A 2D slab of Sn₄TiS₅Se₅ (Cm) (1 layer) was studied in r2SCAN+rVV10 (remark: doubtful), where its ionization energy equals 6.23 eV.

Ge₄SiC (I4̄m2) was studied in HISS, where its density of states within about 0.4 eV of the Fermi level equals 0.008 states/eV per atom.

V substituting for Ta in Mg3TaPd4 (P4/mmm) (1 in 4) was studied in r²SCAN, where its density of states within about 0.4 eV of the Fermi level equals 0.414 states/eV per atom, its spin polarisation near the Fermi level equals 1.45 %, its net spin moment of the cell equals 2.675 μB and its largest spin moment on one atom equals 2.167 μB.

The (110) surface of Ta5W3 (P4/mmm) (4.6 Å film) was studied in HSE (remark: doubtful: it includes the strain energy of another functional's geometry), where its surface energy equals 2.99 J/m2.

The (100) surface plane of Ga₂In₂S₅Se (C2) (4.6 Å film) was studied in r²SCAN, where its ionization energy equals 6.25 eV.

Within TASK, the (010) surface plane of PdPt₄Zr (Cmcm) (5.9 Å film) is found to have a work function of 4.34 eV.

Within HSE, Sc8BiSb3S4 (Fmm2) is found to have an energy of formation of -1.47 eV/atom.

Within r2SCAN+rVV10, SnMoTe4 (P-6m2) (remark: doubtful) is found to have a density of states within about 0.4 eV of the Fermi level of 0.373 states/eV per atom.

Within r²SCAN, arsenic at the silicon position in MgSiO₃ post-perovskite (Cmcm) (1 in 12) is found to have a calculated gap between filled and empty levels of 0.527 eV.

Within HSE, NiRu₂Sc₃ (P4/mmm) is found to have a density of states within about 0.4 eV of the Fermi level of 0.371 states/eV per atom.

The (010) surface plane of Cd₂BeMgTe₄ (Cm) (4.4 Å film) was studied in HSE, where its calculated smallest direct gap equals 3.213 eV.

Within GGA-PBEsol, a neutral Al-on-Fe antisite (next to 4 Al, 3 Co and 7 Fe) in Fe4CoAl2 (R-3m) (28-atom cell) is found to have a density of states within about 0.4 eV of the Fermi level of 0.817 states/eV per atom, a spin polarisation near the Fermi level of 7.29 %, a net spin moment of the cell of 28.92 μB and a largest spin moment on one atom of 2.170 μB.

A neutral platinum vacancy defect (site 3 of 4) in Sn₂ZnPt₉ (P4/mmm) (24-atom cell) was studied in r²SCAN (remark: doubtful: the average over energy may be far from the value at the Fermi level itself, and can even change the other way), where its density of states within about 0.4 eV of the Fermi level equals 0.560 states/eV per atom.

Within r2SCAN+rVV10, vanadium at the chromium position in Fe₅Cr₄ (I4/mmm) (1 in 12) (remark: doubtful: the cells may be in different spin or electronic states, so their differences needn't come from the stated change) is found to have a substitution energy of -1.11 eV.

CuAuMgO₄ (Imma) was studied in r²SCAN, where its lattice constant a equals 5.452 Å, its lattice constant b equals 5.789 Å and its lattice constant c equals 11.82 Å.

Potassium at the barium position in SnHgBaS₄ (Ama2) (1 in 4) was studied in HSE, where its calculated widest gap near the Fermi level equals 2.918 eV. When undoped SnHgBaS4 (Ama2) is measured, the band gap is 2.77 eV (powder).